DFT results

Formula  Space group  Case  observed  Theory  Remark  Highest phonon wavenumber at q = 0 (without LO–TO splitting) [cm^-1]
BiCdInCl6  #149  -  -  DFT (r2SCAN)  without LO-TO splitting  246
Pt3SeS5  P3m1  -  -  r²SCAN+D3(BJ)  without LO-TO splitting  343
PbZn2HgSe2Te2  Cm  -  -  PET-OMat-S (machine-learned potential)  without LO-TO splitting  198
SnCaN2  #122  -  -  hybrid DFT (HSE06)  without LO-TO splitting  687
Sn2TiHfC4  #156  -  -  DFT-PBEsol  without LO-TO splitting  726
Zn2NiCo  #123  -  -  SevenNet-0 (machine-learned potential)  doubtful: it relaxed to a cell whose proportions differ from the given one's by over 8%; without LO-TO splitting  249
AlNbTaTi  #216  -  -  DFT-PBEsol  without LO-TO splitting  309
ThCdBr6  #12  -  -  rVV10  without LO-TO splitting  185
MgCu2GeTe4  I-42m  at 6 GPa  -  DFT-PBEsol  without LO-TO splitting  298
roquesite (copper indium disulfide)  -  -  highest zone-centre phonon = 328 cm⁻¹ (infrared spectroscopy)  PET-MAD-S 1.6 (machine-learned potential)  without LO-TO splitting  316
L10 CuAu  -  under uniaxial strain of +1% in the [100] direction  -  DFT-PBEsol  without LO-TO splitting  202
Ga3InAs3Sb  #6  -  -  DFT (r2SCAN)  without LO-TO splitting  247
Ca2YS3  P-3m1  +3% uniaxial strain along [0001]  -  DFT-PBEsol  without LO-TO splitting  302
CdGaCsBr6  #149  -  -  MACE-MPA-0 (machine-learned potential)  without LO-TO splitting  190
CuI (cuprous iodide)  #164  -  CuI (F-43m): highest zone-centre phonon = 133 cm⁻¹ (single crystal, 80 K, Raman)  r²SCAN+D3(BJ)  without LO-TO splitting  168
AgCuB2S4  #82  biaxial ε_∥ = -1.2%, (100) plane  -  PET-OMat-S+D3(BJ) (machine-learned potential)  without LO-TO splitting  674
Li2GeSe3  #44  -  -  hybrid DFT (HSE06)  without LO-TO splitting  360
Al3BN3P  #156  in the Ga3BN3P lattice  -  DFT-PBEsol  without LO-TO splitting  858
CsKAgSb  P21/m  -2.4% biaxial strain in the (001) plane  -  DFT (r2SCAN)  without LO-TO splitting  193
AgScSSe  #8  biaxial ε_∥ = -2%, (010) plane  -  DFT-PBEsol  without LO-TO splitting  308
Sn4Ge7Si  P3m1  -3% biaxial strain in the (0001) plane  -  DFT-PBEsol  without LO-TO splitting  362
BiLa2  #139  -  -  DFT (r2SCAN)  without LO-TO splitting  113
InSc2YN4  #65  biaxial ε_∥ = +1%, (001) plane  -  PET-OMAD-S (machine-learned potential)  without LO-TO splitting  612
MoWNbTa  #139  biaxial ε_∥ = -1%, (001) plane  -  hybrid DFT (HSE06)  without LO-TO splitting  262